Simulation summary

Formula, Space group, Case, Functional, Remark, Result, expt.
BiSbSTe2, "Cm, no. 8", -1.6% biaxial strain in the (100) plane, PET-OMat-S+D3(BJ) (machine-learned potential), -, average volume per atom 29.4 A^3/atom, -
Pb2ZrTiO6 (lead zirconate titanate 50/50), "Pmm2, no. 25", -, SevenNet-l3i5 (machine-learned potential), without LO-TO splitting, maximum zone-center phonon frequency (no LO-TO splitting) 736 1/cm, -
Sn2Zn3Ag3, "Pmm2, no. 25", -, PBE, -, ΔE_f 0.05 eV/atom, -
SrLaAlO4, I4mm, -, HSE06@PBE, -, calculated E_g 4.99 eV, -
MoSi2 (moly disilicide), "Fm-3m, no. 225", -, PBEsol, -, calculated E_g 0.00 eV, -
Sb (elemental antimony), "Pm-3m, no. 221", -, optB88-vdW, -, bulk elastic modulus 48 GPa, Sb (R-3m): bulk modulus = 38.3 GPa (298 K)
SnSi13, "R3, no. 146", -, r2SCAN, -, m_e* 0.26 m₀, -
InP (indium monophosphide), "P63/mmc, no. 194", -, PBE+D3(BJ), -, electronic density of states near the Fermi level (within about 0.2 eV) 0.365 states/eV per atom; Fermi-surface average of v_F 6.577 10⁵ m/s; Hill shear modulus 29.67 GPa; aggregate Young's modulus Y (VRH) 79.23 GPa; energy difference ΔE with respect to the wurtzite phase 229.3 meV per atom, "InP (F-43m): shear modulus = 34.3 GPa (isotropic average of measured elastic constants), Young's modulus = 86 GPa"